First-principles data

According to HSE06, monoclinic lanthanum diarsenide [P2_1/c, #14] has a calculated energy gap of 0.40 eV. According to r2SCAN+rVV10, monoclinic LiLu5Se8 [Cm, #8] has a crystal density of 7.12 g/cm³ and a cohesive energy of 5.30 eV per atom. At the PBE level, cubic lithia [Fm-3m, #225] shows a crystal density of 2.00 g/cm³, a formation energy ΔEcp relative to the most competing phases of -901 meV per atom and a cohesive energy of 3.95 eV per atom. Experiment gives it a density of 2.013 g/cm³ (CaF2 type) and a cohesive energy of 4.16 eV per atom. At the TASK level, rhombohedral magnesium cyanamide [R-3m, #166] shows a calculated Eg^dir − Eg (TASK) of 1.12 eV. At the r²SCAN level, La3YN4 [R-3m] shows a crystal density of 6.62 g/cm³, a formation energy ΔEcp relative to the most competing phases of 35 meV per atom and a cohesive energy of 5.98 eV per atom. According to r2SCAN+rVV10, tetragonal CsAg2F5 [I4_1md, #109] has a formation energy per atom of -1.70 eV per atom. At the PET-OMATPES, in a cluster expansion on structures that the potential relaxed and DFT didn't level, tetragonal TiV4C4 [I4/m, #87] (pair: Ti V) shows a critical temperature for disordering predicted by a machine-learned interatomic potential's cluster expansion of 598 K, a temperature of complete disorder from a cluster expansion fitted to a machine-learned potential of 2279 K, a cluster-expansion antisite content at 1000 K based on a machine-learning force field of 56.2 % and an ordering energy from an MLIP-based cluster expansion of 14 meV per atom. At the PBE level, monoclinic Be2B2O5 [C2/c, #15] shows a cell volume per atom of 10.0 Å³/atom. At the r²SCAN level, tetragonal Pm2Nb3O10 [I4/mmm, #139] shows a cell volume per atom of 12.4 Å³/atom. According to r²SCAN, hexagonal TiReSi4 [P6_222, #180] has a formation energy per atom of -0.42 eV per atom. According to HSE06, monoclinic TlBaO2Br [C2/m, #12] has a calculated energy gap of 3.86 eV. At the PBE level, Zr2Ni7 [C2/m] shows a cell volume per atom of 13.0 Å³/atom. Experiment gives it a volume of 12.76 Å³/atom (diffraction).